DFT results

6H hexagonal perovskite rubidium magnesium trichloride / r²SCAN+rVV10 / self-trapped hole (STH) binding energy: 0.89 eV / self-trapped hole (STH) level above E$_v$: 2.75 eV
magnesite (magnesium carbonate) (space group R$\bar{3}$c) / r²SCAN+rVV10 / volume per atom: 9.1 Å³ per atom [measured: volume 9.32 Å³/atom (diffraction)]
LiTa3O8 (space group C2/c) / G0W0 with the Bethe-Salpeter equation (from r²SCAN) / lowest direct exciton energy (G0W0+BSE): 4.85 eV
W3AlB3 (space group Cmcm) / DFT (r2SCAN) / compression modulus: 297 GPa
AuGa$_3$Ni$_4$ (space group Cmmm) / DFT (r2SCAN) / magnetization M: 0.00 μB per atom
Co$_2$MnO$_{12}$Sc$_6$ (space group I4$_1$/amd) / r²SCAN+U+rVV10 (remark: the magnetic order is undecided) / magnetization M: 0.05 μB per atom
(111) Ir$_3$O$_{11}$Pb$_3$ surface (space group Pn$\bar{3}$) / DFT (r2SCAN) / work function Φ: 6.16 eV
ordered SrTe$_{0.4}$S$_{0.6}$ (space group R$\bar{3}$m) / r²SCAN+rVV10 / compression modulus: 46 GPa
BeHg$_3$S$_4$ (space group I$\bar{4}$2m) / hybrid DFT (HSE06) / computed smallest direct band-gap energy E$_g$,dir: 1.38 eV / computed band-gap energy (incl. SOC): 1.37 eV
B$_5$Mo$_4$Nb (space group I4$_1$/a) / DFT (r2SCAN) / ρ: 8.40 g cm⁻³ / energy relative to competing phases: -2 meV atom⁻¹ / energy of cohesion: 6.59 eV per atom / DOS(E$_F$): 0.34 per eV per atom
KNbO$_2$ (space group P6$_3$/mmc), gap: HSE06, wavelength: 589, thickness: 500 / r²SCAN with independent particles and HSE06's gap / polarization anisotropy of the absorption onset: 0.31 eV / abs. coeff. (589 nm): 0.00 per μm / theoretical maximum solar cell efficiency for a film 500 nm thick: 13.1 % / electronic contribution to the relative permittivity at the independent-particle level: 7.35
CuLiTe$_2$Zn (space group Cm), non-spin-polarized / hybrid DFT (HSE06) / computed smallest direct band-gap energy E$_g$,dir: 1.70 eV / ρ: 5.23 g cm⁻³
Na$_9$O$_7$P (space group I4/m) / DFT (r2SCAN) / ρ: 2.52 g cm⁻³ / energy of cohesion: 3.72 eV per atom
RbY21Co14Si14Cl14 (space group P-3) / r²SCAN+rVV10 / volume per atom: 23.2 Å³ per atom
Li5Hf13N16 (space group P2/m), (001) surface / DFT (r2SCAN) / γ$_{surf}$: 0.38 J/m²
(0001) BrK$_2$ surface (space group P6$_3$/mmc) / r²SCAN+rVV10 / work function Φ: 2.93 eV